Calculated properties

compound & symmetry & theory & resistivity ρ at 300 K [μΩ·cm] & lab value \\
\hline
L12 MnNi3 & Pm-3m & GGA-PBEsol & 5.8 & resistivity 30 μΩ cm (ordered fcc, atomically ordered, before neutron irradiation) \\
AlIr2TaCa & I-4m2 & PBEsol + spin-orbit coupling & 41.0 & - \\
Ti7SiN8 & Fm-3m & r²SCAN & 35.0 & - \\
D022 TaNi3 & I4/mmm & PBEsol + spin-orbit coupling & 9.8 & - \\
Ni3Ge2 & Pmma & r²SCAN & 25.0 & - \\
ZnBa2 & I4/mmm & r²SCAN & 45.0 & - \\
CuNiHfSi2 & I-4m2 & PBEsol + spin-orbit coupling & 12.0 & - \\
Fe13Si3 & Pm-3m & GGA-PBEsol & 31.0 & - \\
HfTe3 & P21/m & PBEsol + spin-orbit coupling & 38.0 & - \\
ZrTi3N4 & Pm-3m & r²SCAN & 22.0 & - \\
OsHo2Ge2 & C2/m & r²SCAN & 150.0 & - \\
α-WB & I41/amd & r²SCAN & 15.0 & WB (β, Cmcm): resistivity 86 μΩ cm \\
1T-Ta2CS2 & P-3m1 & PBEsol + spin-orbit coupling & 46.0 & - \\
BaSn3 & P63/mmc & PBEsol + spin-orbit coupling & 35.0 & resistivity 200 μΩ cm (single crystal, 300 K, four-probe) \\
BaPt2Al5 & Immm & r²SCAN & 28.0 & - \\
B1 LaSe & - & r²SCAN & 23.0 & resistivity 50 μΩ cm (NaCl type) \\
Al4AuPt & P4/mmm & PBEsol + spin-orbit coupling & 7.9 & - \\
In2Hg2Sr & I4/mmm & PBEsol + spin-orbit coupling & 20.0 & - \\
HP-SnPdLa & - & r²SCAN & 47.0 & - \\
Ca2LaRh & Cmcm & r²SCAN & 63.0 & - \\
Sc3AsS2 & Immm & r²SCAN & 22.0 & - \\
Ca2NiSi3 & Fmmm & r²SCAN & 27.0 & - \\
Hf2TlC & P63/mmc & PBEsol + spin-orbit coupling & 12.0 & - \\
β-Cu3Ti & - & r²SCAN & 28.0 & - \\